Computed values

r2SCAN+D4 run on In2GaPAs2 [Cm, No. 8], -1% biaxial strain in the (001) plane finished: volume per atom = 25.0 Å^3/atom
DFT-r2SCAN run on CdMg4O5 [I-4m2, No. 119], +1.6% biaxial strain in the (001) plane finished: volume per atom = 12.7 Å^3/atom
r2SCAN+D3(BJ) run on SnSeS [P3m1, No. 156] finished: volume per atom = 24.6 Å^3/atom
DFT-r2SCAN run on HfZr2GeO8 [Amm2, No. 38] finished: volume per atom = 11.0 Å^3/atom
PET-OMat-S (machine-learned potential) run on Ba2BiTaO6 [P4/mmm, No. 123], at 7.5 GPa finished: volume per atom = 15.4 Å^3/atom
DFT-PBEsol run on IrCo2 [I4/mcm] finished: volume per atom = 13.0 Å^3/atom
SevenNet-l3i5 (machine-learned potential) run on LaYCF [R3m, No. 160] finished: volume per atom = 18.4 Å^3/atom
DFT-r2SCAN run on Hg4SSe3 [P3m1], -1.2% biaxial strain in the (0001) plane finished: volume per atom = 28.4 Å^3/atom
AM05 run on Mg3ZnSeTe3 [R3m, No. 160] finished: volume per atom = 30.6 Å^3/atom
DFT-PBE run on Nd2Fe15Co2 [R-3m, No. 166] finished: volume per atom = 13.8 Å^3/atom
DFT-PBEsol run on antiperovskite Ca3PbO [Pm-3m, No. 221] finished: volume per atom = 22.2 Å^3/atom [lab value: volume = 22.77 Å³/atom (diffraction)]
DFT-PBEsol run on Sr2HfTiO6 [Fm-3m, No. 225], +2% biaxial strain in the (001) plane finished: volume per atom = 13.2 Å^3/atom
DFT-PBE run on Zr5CuPb3 [P6_3/mcm, No. 193], -0.5% biaxial strain in the (0001) plane finished: volume per atom = 21.9 Å^3/atom
PBE+D3(BJ) run on hcp indium finished: volume per atom = 26.3 Å^3/atom [lab value: In (I4/mmm): volume = 26.02 Å³/atom (diffraction)]
DFT-PBEsol run on In2AlP3 [P3m1, No. 156] finished: volume per atom = 23.7 Å^3/atom
CHGNet 0.3.0 (machine-learned potential) run on WHfSi2O8 [Pm, No. 6] finished: volume per atom = 10.2 Å^3/atom
DFT (LDA) run on potassium metaantimonate [R-3, No. 148] finished: volume per atom = 15.1 Å^3/atom [lab value: volume = 15.11 Å³/atom (diffraction)]
SevenNet-0 (machine-learned potential) run on CsHSO4 [P21/c], -0.8% uniaxial strain along [100] finished: volume per atom = 17.5 Å^3/atom [lab value: unstrained CsHSO4 (P21/c): volume = 16.31 Å³/atom (diffraction)]
r2SCAN+rVV10 run on InBNAs [P3m1, No. 156] finished: volume per atom = 16.1 Å^3/atom
DFT-PBEsol run on defect chalcopyrite HgGa2Se4 [I-4] finished: volume per atom = 25.2 Å^3/atom
rev-vdW-DF2 run on PbGeCSe [P3m1, No. 156] finished: volume per atom = 20.0 Å^3/atom
DFT-PBEsol run on CsRbSCl6 [P4/nmm, No. 129] finished: volume per atom = 27.8 Å^3/atom
DFT-PBEsol run on MnFe2 [C2/m], -0.75% uniaxial strain along [100] (remark: doubtful) finished: volume per atom = 10.3 Å^3/atom
DFT-PBEsol run on In6As3SbP2 [P31m, No. 157], -1% uniaxial strain along [0001] finished: volume per atom = 28.0 Å^3/atom